Computed values

1. TaNbP2 (P-6m2): DFT-PBEsol calculated density 8.974 g/cm3, mean nearest-neighbour (NN) spacing 2.521 Å, lattice constant a 3.287 Å, c-axis length 6.639 Å, ⟨d⟩ from the P site to its 6 NNs 2.521 Å
2. Rb2FCl (Pma2, #28): DFT-PBE calculated VBM–CBM gap 4.70 eV
3. MnAu (Pm-3m, #221), +1% uniaxial deformation along [001], cell otherwise fixed: DFT-r2SCAN magnetic moment per atom 0.00 μB/atom
4. Cr2HfCN2 (I4/mmm, #139), [110], [001] shear strain component = +4.5%: DFT-PBE (remark: not the ground state) magnetic moment per atom 0.86 μB/atom
5. LiLaBi2O7 (I-4m2, #119): PET-OMAD-S (machine-learned potential) volume per atom 15.2 Å³/atom
6. YAgTi2O6 (I-42m, #121): DFT-PBE volume per atom 11.5 Å³/atom
7. Mo2SeTe3, sheet, -0.5% uniaxial strain in its plane, at right angles to a shortest lattice vector: DFT-PBEsol lattice constant a 3.432 Å, cell parameter along the b axis 5.901 Å, mean nearest-neighbour (NN) spacing 2.608 Å, height difference Δz between the highest and lowest atoms 3.681 Å, shortest Se nearest-neighbour distance 2.518 Å, maximum first-shell bond length around selenium 2.531 Å
8. Ga2AlP3 (P3m1, #156), uniaxial strain ∥ [0001]: -2%: GW (G₀W₀@PBE) calculated VBM–CBM gap 2.04 eV
9. SnO2 (P63mc, #186), +4.5% biaxial (0001) strain at constant perpendicular cell length: LDA (VWN) calculated direct band gap 0.831 eV [observed: unstrained SnO2 (rutile, P42/mnm): band gap = 3.7 eV]
10. W3Re (R-3m): revPBE (remark: doubtful: it includes the strain energy of another functional's geometry) formation energy per atom 0.07 eV per atom
11. TiMoN2 (R-3m, #166): PET-OMat-S (machine-learned potential) polycrystalline shear modulus in the Voigt-Reuss-Hill approximation 95.06 GPa, E_VRH 259.0 GPa, elastic tensor component C11 434.9 GPa, elastic tensor component C12 236.9 GPa, elastic tensor component C13 276.0 GPa, elastic tensor component C33 374.6 GPa
12. BiTeCl (P63mc, #186): PBE+D3(BJ) lattice constant a 4.245 Å, c-axis length 12.45 Å, calculated density 6.362 g/cm3, mean nearest-neighbour (NN) spacing 2.990 Å [observed: a = 4.245, c = 12.399 Å (hexagonal layered low-pressure phase, single crystal, single-crystal XRD)]
13. Ge: DFT-PBEsol (remark: without LO-TO splitting) top zone-centre optical mode 288 cm^-1 [observed: highest zone-centre phonon = 300.7 cm⁻¹ (diamond, single crystal, 298 K, Raman scattering)]
14. GaTe, two-dimensional crystal: DFT-PBE valence band maximum below the vacuum level 5.25 eV
15. MgCdSe2 (P3m1): DFT-PBEsol (remark: without LO-TO splitting) top zone-centre optical mode 271 cm^-1
16. SnSSe (P3m1), -1.2% biaxial strain in the (0001) plane: r2SCAN+D3(BJ) lattice constant a 3.698 Å, c-axis length 30.70 Å, calculated density 5.247 g/cm3, mean nearest-neighbour (NN) spacing 2.620 Å, shortest Sn nearest-neighbour distance 2.580 Å, maximum first-shell bond length around tin 2.677 Å